Calculated properties

DFT (PBEsol) gives ScInSi2O7 (C2) a ρ of 4.197 g/cm3, a ⟨dNN⟩ of 1.720 angstrom, a mean nearest-neighbour (NN) distance of indium for a coordination number of 6 of 2.180 angstrom and a mean nearest-neighbour (NN) distance of scandium for a coordination number of 6 of 2.116 angstrom.
DFT (PBE) gives YGaO3 (R3c) a ρ of 5.849 g/cm3, a ⟨dNN⟩ of 2.021 angstrom, a lattice parameter a of 5.450 angstrom, a c-axis lattice parameter of 13.68 angstrom, a mean nearest-neighbour (NN) distance of yttrium for a coordination number of 6 of 2.313 angstrom and a mean nearest-neighbour (NN) distance of gallium for a coordination number of 6 of 2.028 angstrom.
DFT (PBEsol) gives trigonal Co3PdAg5Sn3 (P3m1) a ρ of 10.16 g/cm3, a ⟨dNN⟩ of 2.651 angstrom, a lattice parameter a of 4.452 angstrom, a c-axis lattice parameter of 11.22 angstrom, a mean nearest-neighbour (NN) distance of cobalt for a coordination number of 8 of 2.715 angstrom and a mean nearest-neighbour (NN) distance of palladium for a coordination number of 8 of 2.742 angstrom.
DFT (PBEsol) gives Mg4Al3In (R-3m) a ρ of 3.018 g/cm3, a ⟨dNN⟩ of 3.002 angstrom, a lattice parameter a of 6.219 angstrom, a c-axis lattice parameter of 14.44 angstrom, a mean nearest-neighbour (NN) distance of aluminum for a coordination number of 12 of 3.056 angstrom and a mean nearest-neighbour (NN) distance of indium for a coordination number of 12 of 3.056 angstrom.
DFT (r2SCAN) predicts that cubic Ba2ZnWO6 (barium zinc tungstate) (Fm-3m) has a ρ of 7.639 g/cm3, a ⟨dNN⟩ of 2.143 angstrom, a lattice parameter a of 8.138 angstrom and a mean nearest-neighbour (NN) distance of barium for a coordination number of 12 of 2.879 angstrom. In experiments on Ba2ZnWO6 (Fm-3m), a = 8.116 Å.
DFT (r2SCAN) gives orthorhombic Hf3Zr3Si2O16 (F222) a ρ of 7.424 g/cm3, a ⟨dNN⟩ of 1.893 angstrom, a lattice parameter a of 9.991 angstrom, a lattice parameter b of 10.01 angstrom, a c-axis lattice parameter of 10.03 angstrom and a mean nearest-neighbour (NN) distance of zirconium for a coordination number of 4 of 2.071 angstrom.
DFT (r2SCAN) gives monoclinic Tl2Al2P2SbAs (Pm) a ρ of 5.664 g/cm3, a ⟨dNN⟩ of 2.536 angstrom, a mean nearest-neighbour (NN) distance of arsenic for a coordination number of 4 of 2.596 angstrom and a mean nearest-neighbour (NN) distance of antimony for a coordination number of 4 of 2.726 angstrom.
DFT (PBEsol) gives tetragonal Sc2GaBAl4N8 (I-4m2) a ρ of 3.734 g/cm3, a ⟨dNN⟩ of 1.839 angstrom, a lattice parameter a of 6.308 angstrom, a c-axis lattice parameter of 8.728 angstrom, a mean nearest-neighbour (NN) distance of gallium for a coordination number of 4 of 1.926 angstrom and a mean nearest-neighbour (NN) distance of boron for a coordination number of 4 of 1.708 angstrom.
DFT (PBEsol) predicts that Mg2H4MoWO10 (P1) has a ρ of 3.864 g/cm3, a ⟨dNN⟩ of 1.541 angstrom, a lattice parameter a of 5.664 angstrom, a lattice parameter b of 5.800 angstrom, a c-axis lattice parameter of 6.893 angstrom and a mean nearest-neighbour (NN) distance of molybdenum for a coordination number of 4 of 1.771 angstrom.
DFT (PBE) predicts that TaNb2Ge6 (C222) has a ρ of 9.032 g/cm3, a ⟨dNN⟩ of 2.684 angstrom, a lattice parameter a of 5.001 angstrom, a lattice parameter b of 8.661 angstrom, a c-axis lattice parameter of 6.812 angstrom and a mean nearest-neighbour (NN) distance of tantalum for a coordination number of 10 of 2.813 angstrom.
DFT (PBE) predicts that ZrNbN2 (P4/mmm) has a ρ of 7.704 g/cm3, a ⟨dNN⟩ of 2.253 angstrom, a mean nearest-neighbour (NN) distance of zirconium for a coordination number of 6 of 2.253 angstrom and a mean nearest-neighbour (NN) distance of niobium for a coordination number of 6 of 2.253 angstrom.
DFT (PBEsol) gives rhombohedral Na2MnTa3O8 (R3m) a ρ of 7.390 g/cm3, a ⟨dNN⟩ of 2.047 angstrom, a lattice parameter a of 6.033 angstrom, a c-axis lattice parameter of 16.50 angstrom and a mean nearest-neighbour (NN) distance of sodium for a coordination number of 4 of 2.261 angstrom.